Simulation summary

WC predicts that ordered Nb0.5Ta0.5C (P4/mmm, #123) has an atomic volume of 11 A^3/atom.
When AlAu2 (phase not stated) is measured, the melting point is 624 °C. PBEsol gives MoSi2-type AlAu2 (I4/mmm) a mean density of states in a window of roughly ±0.2 eV centred on E_F of 0.239 states/eV per atom, an average electron speed at the Fermi level of 11.41 10⁵ m/s and a melting point of 790.8 K.
PET-MAD-S 1.6 (machine-learned potential) gives Ti3Ta2NbC6 (P3m1, #156) a c44 of 200.8 GPa.
PET-OMAD-S (machine-learned potential) predicts that TiWO5 (Amm2) (remark: without LO-TO splitting) has an ω_max(Γ) of 838 1/cm.
PBE predicts that ordered Sn0.5Si0.5O2 (Pnc2, #30) has a calculated energy gap of 2.2 eV.
In the lab, Ba2ZrTiO6 (alloy, Pm-3m) at ambient pressure shows a band gap of 3.3 eV (diffuse reflectance). HSE06 gives Ba2ZrTiO6 (P4/mmm, #123) (16 GPa) a calculated energy gap of 3.5 eV.
rev-vdW-DF2 gives NbMoS4 (P-6m2, #187) (0.5 GPa) a Fermi-level density of states of 0.438 states/eV per atom.
PET-OMat-S (machine-learned potential) gives ordered CdS0.5Se0.5 (P-4m2, #115) (+3% equibiaxial strain in (001), other strain components zero) a strain energy per atom of 15.19 meV/atom and an average of the two in-plane principal stresses (tension taken as positive) of 2.703 GPa.